Computed values

SevenNet-0 (machine-learned potential) gives β-Ga2Se3 (Cc) a volume per atom of 26.0 Å3/atom. Experiment gives Ga2Se3 (Cc) a volume of 24.56 Å³/atom (diffraction). PBE+D3(BJ) gives a neutral C vacancy in 2H-SiC (P63mc) (36-atom cell, C-rich) (remark: doubtful: it includes the strain energy of another functional's geometry) an E_f of 4.89 eV. PBE gives a Mo_W center in a sheet of WTe2 (1 out of 12) an ionization energy of 4.66 eV. r2SCAN predicts that Th3B2C3(110) (P2/m) (film 13.0 angstroms in thickness) has an electron work function of 2.64 eV.